DFT results

compound  symmetry  system  functional  remark  result  experiment
O6SnTa2  C2/c  -  PBEsol  -  volume per atom 13 Å³ per atom  O6SnTa2 (Cc): volume 12.85 Å³/atom (diffraction)
Cr2CuPt  P4/mmm  -  r²SCAN  -  calculated electronic band gap 0.0 eV  -
Ge2Ir5Ni2Si2  P3m1  -  PET-OMat-S (machine-learned potential)  -  volume per atom 14 Å³ per atom  -
Cu2O10P2U  C2/m  +3% biaxial strain in the (010) plane  PBEsol  -  maximum distance from O to its first-shell neighbors 1.812 Å; ε_⊥ (normal to the (010) plane) -2.254 %  -
Cr6PbSn  Pm-3  -  r²SCAN  -  formation energy from the elements 0.7 eV atom⁻¹  -
Sc2TiGe  Cmcm  -  WC  doubtful: it includes the strain energy of another functional's geometry  formation energy from the elements -0.4 eV atom⁻¹  -
Co6NiSi2Ta2  P3m1  -  SevenNet-l3i5 (machine-learned potential)  without LO-TO splitting  top zone-centre optical mode 350 1/cm  -
AgCs3H4  Imm2  -  HSE06  doubtful  conduction-band effective mass 0.81 m0  -
KOTl  C2/m  -0.8% uniaxial strain along [100]  evGW@r²SCAN  -  calculated electronic band gap 2.5 eV  -
Nb7Pt  R-3m  -  SevenNet-l3i5 (machine-learned potential)  -  volume per atom 18 Å³ per atom  -
AgBi4Cu2  R-3m  -  PET-OMat-S (machine-learned potential)  -  formation energy from the elements 0.1 eV atom⁻¹  -
Ge2Sb2Te3S2  Cm  -  r²SCAN  -  volume per atom 29 Å³ per atom  -